Computed values

Within PBE, BaMnGe (barium manganese germanide) in P4/nmm (biaxial ε_∥ = -0.8%, (001) plane) is found to have a density of states within about 0.2 eV of the Fermi level of 0.532 states/eV per atom, a largest spin moment on one atom of 3.380 μB, an energy relative to the unstrained cell of 0.588 meV/atom and a mean in-plane stress, positive in tension of -0.373 GPa. In the lab, unstrained BaMnGe (P4/nmm) shows an ordered moment of 3.7 μB (for Mn, by neutron diffraction).

GaAlO₃ (gallium aluminum oxide) in Pm3̄m was studied in PBE, where its density of states within about 0.2 eV of the Fermi level equals 0.436 states/eV per atom.

Within WC, TaO (tantalum oxide) in Pm3̄m is found to have a density of states within about 0.2 eV of the Fermi level of 0.300 states/eV per atom.

Within PBEsol, Fe₂CoNi intermetallic in P4/mmm (biaxial ε_∥ = +2%, (001) plane) is found to have a density of states within about 0.2 eV of the Fermi level of 1.115 states/eV per atom, a mean Fermi velocity of 2.632 10⁵ m/s, a spin polarisation near the Fermi level of -74.75 %, a largest spin moment on one atom of 2.683 μB and a mean in-plane stress, positive in tension of 4.129 GPa.

Pd3Ni3In2Sb2 in Pmm2 was studied in PBE, where its density of states within about 0.2 eV of the Fermi level equals 0.511 states/eV per atom.

Sc2MoN2O2 in P-6m2 was studied in LAK, where its density of states within about 0.2 eV of the Fermi level equals 0.427 states/eV per atom.

Within PBE, SrCoSO in Cmcm (lattice fixed to that of BaCoSO) (remark: doubtful) is found to have a density of states within about 0.2 eV of the Fermi level of 0.414 states/eV per atom.

LaY intermetallic in R3̄m was studied in PBEsol, where its density of states within about 0.2 eV of the Fermi level equals 1.301 states/eV per atom and its mean Fermi velocity equals 3.341 10⁵ m/s.

Within r2SCAN+rVV10, L12 MnPt₃ in Pm3̄m (remark: doubtful) is found to have a density of states within about 0.2 eV of the Fermi level of 0.669 states/eV per atom and a mean Fermi velocity of 4.748 10⁵ m/s.

Mo2Si3Ge in Amm2 was studied in AM05, where its density of states within about 0.2 eV of the Fermi level equals 0.094 states/eV per atom.

V₂SSe₂ in P3̄m1 (pressure: 4 GPa) was studied in RPBE, where its density of states within about 0.2 eV of the Fermi level equals 0.702 states/eV per atom and its largest spin moment on one atom equals 0.000 μB.

Within r2SCAN, Mg3RuC4 in Immm is found to have a density of states within about 0.2 eV of the Fermi level of 0.355 states/eV per atom.

Within PBEsol, Li₄HgGeO₄ in C2/m (pressure: 3 GPa) is found to have a density of states within about 0.2 eV of the Fermi level of 0.158 states/eV per atom.

A two-dimensional crystal of NbWSe₄ (niobium tungsten selenide) (biaxial strain ε_∥ = +1%) was studied in PBEsol, where its density of states within about 0.2 eV of the Fermi level equals 0.556 states/eV per atom, its energy relative to the unstrained cell equals 2.076 meV/atom and its mean in-plane stress, positive in tension equals 1.224 N/m.

Within rVV10, Si2CGe in Cm (-0.5% biaxial strain in the (001) plane) is found to have a density of states within about 0.2 eV of the Fermi level of 0.382 states/eV per atom and a mean in-plane stress, positive in tension of -0.361 GPa.

Within r2SCAN, ScTiC2 in R-3m is found to have a density of states within about 0.2 eV of the Fermi level of 0.421 states/eV per atom and a mean Fermi velocity of 5.995 10⁵ m/s.

Bi2RuFeO6 in R3 was studied in WC, where its density of states within about 0.2 eV of the Fermi level equals 0.621 states/eV per atom, its spin polarisation near the Fermi level equals 43.42 % and its largest spin moment on one atom equals 3.458 μB.

Within PBE, ordered NbAs₀.₅P₀.₅ in Imm2 (remark: doubtful) is found to have a density of states within about 0.2 eV of the Fermi level of 0.172 states/eV per atom and a mean Fermi velocity of 3.122 10⁵ m/s.

HfNbTiN₃ (hafnium niobium titanium nitride) in Imm2 was studied in PBEsol, where its density of states within about 0.2 eV of the Fermi level equals 0.352 states/eV per atom.

Within PW91, V₄NbC₅ (vanadium niobium carbide) in I4/mmm (lattice fixed to that of Ta₄NbC₅) is found to have a density of states within about 0.2 eV of the Fermi level of 0.746 states/eV per atom.

AgCuZn2 in P4/mmm was studied in r2SCAN, where its density of states within about 0.2 eV of the Fermi level equals 0.244 states/eV per atom and its mean Fermi velocity equals 12.50 10⁵ m/s.

Within PBE, BaMgGe (barium magnesium germanide) in P4/nmm is found to have a density of states within about 0.2 eV of the Fermi level of 0.112 states/eV per atom.

A two-dimensional crystal of SiTe₂ was studied in LDA, where its density of states within about 0.2 eV of the Fermi level equals 0.443 states/eV per atom.

Within PBE, Fe₃Ni₂ intermetallic in P4/mmm (biaxial ε_∥ = +2%, (001) plane) is found to have a density of states within about 0.2 eV of the Fermi level of 0.650 states/eV per atom, a spin polarisation near the Fermi level of -45.27 % and a largest spin moment on one atom of 2.611 μB. Experiment gives unstrained Fe0.6Ni0.4 (alloy, Fm-3m) an ordered moment of 2.44 μB (polycrystal, for Fe, 298 K, disordered, neutron scattering).